We ran r2SCAN on Ta3HfO8 [Cmmm] and found that its crystallographic density Dx is 11.34 g/cm3 and its mean nearest-neighbor separation is 2.149 Å.

We ran HSE06 on Fr3KBr4 [Cmmm] (-1.5% uniaxial strain along [010]) and found that its longest K–X distance (X = first-shell neighbor) is 3.532 Å and its mean transverse strain ε_trans is 0.201 %.

We ran PBEsol on RuCoSi [P4/nmm] (biaxially strained by -3% in the (001) plane) and found that its N(E) within ~0.2 eV of EF is 1.266 states/eV per atom, its spin polarization near the Fermi level is -10.52 %, its highest spin magnetic moment among all atomic sites is 0.326 Bohr magnetons, its total energy per atom referenced to zero strain is 29.18 meV per atom and its ⟨σ∥⟩ (tension positive) is -13.15 GPa.

We ran MACE-MPA-0 (machine-learned potential) on La₂SiO₂ [I4/mmm] and found that its minimum optical phonon frequency ω_min at the Γ point (imaginary modes negative) is 27.07 1/cm.

When TiMo₂TaSi₄ [Pmm2] (biaxially strained by +1.2% in the (100) plane) is calculated with r2SCAN (remark: doubtful), the N(E) within ~0.2 eV of EF is 0.404 states/eV per atom and the total energy per atom referenced to zero strain is 3.474 meV per atom.

We ran r2SCAN on H₈N₂ClF [F4̄3m] (under 5 GPa pressure) and found that its computed band-gap energy is 6.9 eV.

When monoclinic HfO₂ (biaxially strained by -0.75% in the (001) plane) is calculated with mBJ (remark: doubtful), the directional harmonic mean hole mass ⟨1/mh*⟩⁻¹ is 2.646 m0.

When Sr₂ZrPt₃Sb₄ [P4̄m2] (biaxially strained by +2.4% in the (001) plane) is calculated with r2SCAN, the lattice strain perpendicular to the (001) planes is -2.804 %.

We ran PET-OMat-S (machine-learned potential) on GaIn₅As₃Sb₃ [Pmm2] and found that its mean atomic volume is 32 Å^3/atom.

When Rb₂PdSSe [C2/m] (ordered, space group C2/m, 100% unlike pairs) is calculated with HSE06, the mean atomic volume is 28 Å^3/atom.

We ran PET-OMAD-S (machine-learned potential) on SrAg₂GeS₂Se₂ [P1] (ordered, space group P1, 56% unlike pairs) and found that its bulk modulus B is 43 GPa.

We ran r2SCAN on TiMoN2 [P4/mmm] and found that its N(E) within ~0.2 eV of EF is 0.549 states/eV per atom and its average Fermi velocity is 5.568 10⁵ m/s.

In the lab, Y3Ga5O12 (Ia-3d) shows an optical gap of 5.5 eV (295 K, absorption onset). We ran r²SCANh on Y3Ga5O12 [Ia-3d] and found that its computed band-gap energy is 5.2 eV.

We ran PBEsol0 on Ba₃SSe₂ [P3̄m1] (biaxially strained by +2% in the (112̄0) plane) and found that its computed Eg (direct) is 3.641 eV.

In experiments on WRh3 (P63/mmc), the volume is 14.00 Å³/atom (diffraction). When WRh₃ [I4/mmm] is calculated with HSE06, the mean atomic volume is 14 Å^3/atom.

When TaTi₇N₄ [P3m1] is calculated with LDA, the N(E) within ~0.4 eV of EF is 0.745 states/eV per atom.